First-principles data

Within HSE, a Zr-for-Sc substitution (Zr_Sc) in Sc2SbTe (space group R-3m) (1 in every 14 substituted) is found to have a substitution energy of 1.1 eV.

VAgGa (space group P4/nmm) was studied in GAM, where its electronic DOS in a window of about ±0.4 eV centered on the Fermi energy equals 0.515 states/eV per atom.

Within GGA-PBEsol, a neutral Al-on-Rh antisite defect (Al_Rh) in W2RhAl5 (space group P4/mmm) (relative to the pure elements, supercell of 32 atoms) (remark: doubtful) is found to have a formation energy of -0.8 eV.

A neutral Au-on-Pt antisite defect (Au_Pt) in PtAu (space group P6_3/mmc) (48-atom supercell) was studied in r²SCAN, where its average outward displacement of the defect's nearest neighbors equals 0.019 Å and its displacement d_max of the most displaced host atom equals 0.028 Å.

Within r²SCAN+rVV10, PbSnSTe (010) (space group Cm) (8.6 Å slab) is found to have an EA of 3.7 eV.

Within GGA-PBEsol, Pd2InGa (space group P6_3/mmc) is found to have an enthalpy of formation of -0.6 eV/atom.

A (100)-oriented slab of HfNbPd (film thickness ~8 Å, plane indexed on the ordered lattice) was studied in GGA-PBEsol, where its unit-cell parameter a equals 3.381 Å, its length of lattice vector b equals 9.249 Å, its mean nearest-neighbour (NN) spacing equals 2.659 Å and its distance between the outermost atomic planes equals 6.636 Å.

lithium niobite (space group P6_3/mmc) was studied in HSE, where its unit-cell parameter a equals 2.891 Å and its c equals 10.41 Å. As measured, it has a = 2.9, c = 10.46 Å (experimental value quoted from earlier work).

Mo2GaC MAX phase (10-10) (13.1 Å slab) was studied in GGA-PBEsol, where its electronic DOS in a window of about ±0.2 eV centered on the Fermi energy equals 0.787 states/eV per atom.

Within r²SCAN, Mg8Pt2Ni (110) (space group C2/m) (12.8 Å slab) is found to have an electronic DOS in a window of about ±0.2 eV centered on the Fermi energy of 0.365 states/eV per atom.

CoPt3Ni2 (space group C2/m) was studied in MS1, where its electronic DOS in a window of about ±0.2 eV centered on the Fermi energy equals 0.853 states/eV per atom, its spin polarization around the Fermi energy equals -50.51 % and its largest atomic spin magnetic moment equals 2.052 Bohr magnetons.

P substituting for Se (site 4 of 4) in SnSSe (space group P3m1) (25% P) was studied in r²SCAN+D3(BJ), where its theoretical E_LUMO − E_HOMO equals 0.000 eV.

Within HISS, NiBiSe (001) (space group P2_13) (6.1 Å slab) (remark: doubtful: it includes the strain energy of another functional's geometry) is found to have a surface energy σ of 0.4 J/m^2.

Within r²SCAN, a Co-for-Cu substitution (Co_Cu) in SrCu2O3 (space group Cmmm) (Co doping level: 25%) (remark: doubtful: the cells may be in different spin or electronic states, so their differences needn't come from the stated change) is found to have an electronic DOS in a window of about ±0.4 eV centered on the Fermi energy of 0.102 states/eV per atom, a spin polarization around the Fermi energy of 39.71 %, a total spin magnetic moment of the cell of 2 Bohr magnetons and a largest atomic spin magnetic moment of 2.310 Bohr magnetons.

Within HSE, Cu3AsTe4 (space group Pmn2_1) (remark: doubtful: it includes the strain energy of another functional's geometry) is found to have an enthalpy of formation of -0.1 eV/atom.

cesium trifluoromethoxide (space group P2_1/c) was studied in v2-sregTM, where its theoretical widest gap in the density of states around E_F equals 5.942 eV and its theoretical E_LUMO − E_HOMO equals 5.942 eV.